Computed values

* Ca3Ga2Ge4O14 (space group C2): r2SCAN ΔHf -2.35 eV/atom
* hexagonal HoInO3: r²SCAN+rVV10 ΔHf -2.94 eV/atom
* cubic germanium telluride: r2SCAN ΔHf 0.00 eV/atom [expt.: GeTe (R3m): formation enthalpy -7.8 kcal/mol (298 K)]
* NbVO5 (space group Pnma): r2SCAN ΔHf -2.72 eV/atom
* IrIn5 (space group Pmma): r2SCAN ΔHf -0.18 eV/atom
* MgSc2O4 (space group Fd-3m): HSE06 ΔHf -3.43 eV/atom
* EuGaSn (space group P63/mmc): r2SCAN ΔHf -0.67 eV/atom
* Heusler Co2TaAl: r2SCAN ΔHf -0.50 eV/atom
* Y3Co13B2 (space group P6/mmm): r2SCAN ΔHf -0.16 eV/atom
* V5AlC2 (space group Immm): r2SCAN ΔHf -0.44 eV/atom
* lanthanum borate (space group Pnma): r2SCAN ΔHf -3.34 eV/atom
* LaZrIr (space group P4/nmm): PBEsol ΔHf -0.63 eV/atom
* MgZn4Te5 (space group P3m1): HSEsol ΔHf -0.66 eV/atom
* BaTiTeO6 (space group P312): r2SCAN ΔHf -2.45 eV/atom
* lithium calcium silicate (space group I-42m): r²SCAN+rVV10 ΔHf -2.95 eV/atom
* GaPbBi (space group I4mm): r²SCAN+rVV10 ΔHf 0.13 eV/atom
* NiAuSn2 (space group P-3m1): r2SCAN ΔHf -0.20 eV/atom
* antimony telluroiodide (space group C2/m): r²SCAN+rVV10 ΔHf -0.26 eV/atom [expt.: formation enthalpy -55.9 kJ/mol (at 298 K, by electromotive force measurements)]
* CsIn3Pb (space group Cmcm): r²SCAN+rVV10 ΔHf -0.23 eV/atom
* zinc indate (space group P4122): r2SCAN ΔHf -1.73 eV/atom
* FeHfCl6 (space group P-31c): r²SCAN+U+rVV10 ΔHf -1.77 eV/atom
* InSiAs (space group Imm2): r²SCAN+rVV10 ΔHf -0.15 eV/atom
* MgZn2P2 (space group P-3m1): r2SCAN ΔHf -0.49 eV/atom
* Ti2Sn3 (space group P4/m): PBEsol ΔHf -0.18 eV/atom
* Dy6MoO12 (space group R-3): r²SCAN+rVV10 ΔHf -3.65 eV/atom
* Cu2CdSnTe3S (space group Cm): r²SCAN+rVV10 ΔHf -0.30 eV/atom
* Zr3GeO8 (space group I-42m): r²SCANh ΔHf -3.30 eV/atom
* La3NiAu3 (space group Imm2): r²SCAN+rVV10 ΔHf -0.73 eV/atom
* BaPdAs (space group P213): r2SCAN ΔHf -1.06 eV/atom
* CaGeN (space group C2/m): r2SCAN ΔHf -0.54 eV/atom
* YMg4Pd (space group Pmma): r2SCAN ΔHf -0.34 eV/atom
* CuHgInTe3 (space group C2221): HSE06 ΔHf -0.38 eV/atom